Simulation summary

Compound	Space group	lab value	Method	Bulk elastic modulus [GPa]
zirconium dibromide (ZrBr2)	P-1, #2	-	r²SCAN+rVV10	27
alumina (Al2O3)	P6_3/mmc, #194	Al2O3 (sapphire, R-3c): bulk modulus 252 GPa (298 K)	r2SCAN	235
LuMg2	P4/nmm, #129	-	r2SCAN	44
YScSi	I4/mmm, #139	-	PBEsol	78
Cs4MgI6	R-3c, #167	-	r2SCAN	10
tetragonal lanthanum vanadate	-	LaVO4 (I41/amd): bulk modulus 93 GPa (nanostructure, high-pressure XRD)	r²SCAN+U	115
Ca2NiSi3	Fddd	-	r2SCAN	77
Ti4MoB2HTe	P4/mbm, #127	-	r2SCAN	164
chalcopyrite lithium aluminum telluride	-	-	r2SCAN	30
BaPt2O4	P-1, #2	-	r2SCAN	119
Y2BiSb	R-3m	-	r2SCAN	61
niobium dioxide (NbO2)	P2_1/c, #14	NbO2 (tetragonal, I41/a): bulk modulus 235.8 GPa (298 K, adiabatic, Hill average from single-crystal constants, ultrasonic pulse)	r2SCAN	229